Computed values

formula & space group & case & theory & bulk modulus K [GPa] & lab value \\
\hline
As$_2$Ni$_6$Si & P-62m & - & PBE & 168 & - \\
Pt2CdZn & P4/mmm & - & r²SCAN & 176 & - \\
B$_4$Re$_5$V$_3$ & Amm2 & - & r²SCAN & 349 & - \\
AgKO$_2$ & P2$_1$/c & - & r²SCAN+rVV10 & 71 & - \\
PrP & Fm-3m & - & PBE & 76 & bulk modulus 74 GPa (powder, high-pressure synchrotron X-ray diffraction) \\
tetragonal O$_3$PbTe & - & - & r²SCAN & 36 & - \\
Be$_2$GaPTe$_2$ & Imm2 & spin-restricted & r²SCAN & 66 & - \\
CsTiNbO5 & Pnma & - & r²SCAN+rVV10 & 81 & - \\
TeTi$_3$ & I-4 & - & r²SCAN & 117 & - \\
beta-C$_2$CuRb & - & - & r²SCAN+rVV10 & 35 & - \\
zinc-blende InP & F-43m & - & r²SCAN & 68 & bulk modulus 71.1 GPa (zincblende, 300 K, derived from measured elastic constants, ultrasonic wave velocity) \\
HfO$_6$SbY & P312 & - & r²SCAN & 156 & - \\
B$_2$Be$_3$Si & Pn-3m & spin-restricted & r²SCAN & 165 & - \\
CuGaO$_5$P & C2/m & - & r²SCAN & 78 & - \\
CsCl-type CoTi & - & spin-restricted & r²SCAN & 195 & CoTi (Pm-3m): bulk modulus 154 GPa \\
O$_4$PSb & P2$_1$/m & - & r²SCAN+rVV10 & 46 & bulk modulus 36 GPa (monoclinic layered, 300 K, high-pressure powder XRD) \\